compound, symmetry, system, functional, remark, result, observed
YSc4N5, C2/m, "(100) surface, 18.6 Å film", DFT (PBEsol), -, VBM depth below vacuum 3.8 eV, -
ullmannite-type PdSbS, -, "substitutional germanium on the antimony site, 1 in 8", DFT (PBE), -, substitutional energy 0.1 eV, -
orthorhombic Ga3As2Sb, No. 44, "(100) surface, 8.2 Å film", optB88-vdW, -, VBM depth below vacuum 4.8 eV, -
trigonal NiCuAl3, No. 156, "(11-20) surface, 6.2 Å film", DFT (PBE), -, vacuum work function 4.6 eV, -
KLaTi2O6, I-42m, -, DFT (r2SCAN), -, theoretical electronic band gap 2.3 eV, -
WC-type TaC, P-6m2, -, RPBE, -, theoretical electronic band gap 0.0 eV, -
1T-PtSSe, -, -, DFT-LDA, doubtful, electronic density of states near the Fermi level (within about 0.2 eV) 0.177 states/eV per atom, -
trigonal ScCu2InO4, No. 164, -, DFT (PBE), -, formation energy from the elements -1.7 eV atom⁻¹, -
α-cristobalite SiO2, P41212, "(001) surface, 8.8 Å film", PW91, -, theoretical Eg^dir 3.716 eV, "bulk SiO2 (P42/mnm): optical gap = 8.75 eV (single crystal, 290 K, optical absorption threshold)"
zinc blende indium monophosphide, No. 216, "(110) surface, 4.2 Å film", HSE06@PBE, -, theoretical electronic band gap 2.4 eV, "bulk InP (sphalerite, F-43m): band gap = 1.35 eV (at Γ)"
InGaSe2, R3m, -, PET-MAD-S 1.6+D3(BJ) (machine-learned potential), -, formation energy from the elements -0.7 eV atom⁻¹, -
Zn8S7Se, P3m1, -, DFT-LDA, -, length of lattice vector a 3.772 Å; c-axis lattice parameter 24.70 Å, -
Al5InP3As3, Cm, "(010) surface, 6.0 Å film", DFT (PBEsol), -, electron affinity χ 5.1 eV, -
orthorhombic Ti2Ni2GeSi, No. 31, -, MACE-MPA-0 (machine-learned potential), without LO-TO splitting, highest Γ-point phonon frequency 369 cm^-1, -
AgAl3, C2/m, "(001) surface, 14.4 Å film", DFT (PBEsol), -, average nearest-neighbour interatomic distance 2.741 Å; slab thickness between the outermost nuclei 13.17 Å; closest atom–atom distance 2.662 Å, -
2H-TaS2, P63/mmc, "sheet, 1 layer", MACE-MPA-0 (machine-learned potential), doubtful: it includes the strain energy of another functional's geometry, formation energy from the elements -1.1 eV atom⁻¹, -
orthorhombic Sn3Se2Te, No. 71, "neutral selenium antisite on the tellurium site, 30-atom cell", DFT (r2SCAN), -, theoretical energy gap between occupied and unoccupied states 0.119 eV, -
tetragonal HfZrSi2O8, No. 82, "neutral silicon monovacancy (site 1 of 2), 24-atom cell", DFT (PBEsol), -, theoretical max. energy gap near EF 3.732 eV; theoretical energy gap between occupied and unoccupied states 0.398 eV, -
hexagonal Ta2NbN3, No. 190, "(10-10) surface, 4.5 Å film", DFT (r2SCAN), -, electronic density of states near the Fermi level (within about 0.2 eV) 0.779 states/eV per atom, -
Mn3Ir, -, "(0001)-oriented slab, about 8 Å thick, with Al for the outermost Mn", WC, -, electronic density of states near the Fermi level (within about 0.2 eV) 0.922 states/eV per atom, -
Co, -, "(111) film, about 8 Å thick, with Ru for the outermost Co", DFT (PBE), -, electronic density of states near the Fermi level (within about 0.2 eV) 1.534 states/eV per atom; spin polarisation in the vicinity of the Fermi level -8.66 %; maximum site-projected spin moment 1.195 μ_B, -
orthorhombic rhodium monogermanide, -, "neutral germanium monovacancy, 32-atom cell, Ge-rich", DFT (PBEsol), -, E_f 3.2 eV, -
2H-aluminium nitride, -, "neutral nitrogen self-interstitial, under -0.5% of biaxial strain in the (0001) plane, 36-atom cell", LAK, -, theoretical max. energy gap near EF 2.431 eV; theoretical energy gap between occupied and unoccupied states 0.932 eV, "undoped AlN (2H, P63mc): band gap = 6.2 eV (direct)"
orthorhombic GeSc2Se2Te2, No. 44, "(100) surface, 8.6 Å film", rVV10, -, electron affinity χ 4.2 eV, -
monoclinic FePt2Ag, No. 12, -, DFT (r2SCAN), -, volume per atom 15 Å³/atom, -
tetragonal LiAg, No. 123, -, revPBE, -, "electronic density of states near the Fermi level (within about 0.4 eV) 0.305 states/eV per atom; ħω_p (directional average) 7.353 eV; Drude plasma frequency for light polarized in the basal plane 7.398 eV; unscreened plasma frequency along c 7.263 eV; product of resistivity and electron mean free path, averaged over directions 10.19 10⁻¹⁶ Ω m²; bulk resistivity × MFP, basal plane 10.07 10⁻¹⁶ Ω m²", -
tetragonal titanium(III) nitride (TiN), No. 139, "substitutional carbon on the nitrogen site, under -0.75% of biaxial strain in the (001) plane, 6.25% C", DFT (PBEsol), -, electronic density of states near the Fermi level (within about 0.4 eV) 0.395 states/eV per atom, -
delta-molybdenum mononitride, No. 186, "substitutional oxygen on the nitrogen site (site 2 of 2), 1 in 16", DFT (PBE), -, "length of lattice vector a 5.740 Å; c-axis lattice parameter 5.695 Å; doped-site bond distance d_avg, averaged over the 6 nearest neighbours 2.251 Å; relative change in volume per atom 0.252 %", -
tetragonal bismuth oxyselenide (Bi2O2Se), No. 139, "(101) surface, 11.1 Å film", DFT (PBEsol), -, VBM depth below vacuum 4.6 eV, "Bi2O2Se (I4/mmm): ionisation energy = 5.1 eV (n-type, valence band level)"
C, Fd-3m, "neutral C interstitial, 54-atom cell, from the pure elements", DFT (PBEsol), doubtful: it includes the strain energy of another functional's geometry, E_f 12.5 eV, -
TiSnS2Se2, -, free-standing 2D crystal, DFT (r2SCAN), doubtful, vacuum work function 6.1 eV, -
monoclinic GaAlSb2, No. 8, "(010) surface, 8.4 Å film", DFT (PBE), -, average nearest-neighbour interatomic distance 2.759 Å; slab thickness between the outermost nuclei 6.300 Å; closest atom–atom distance 2.687 Å, -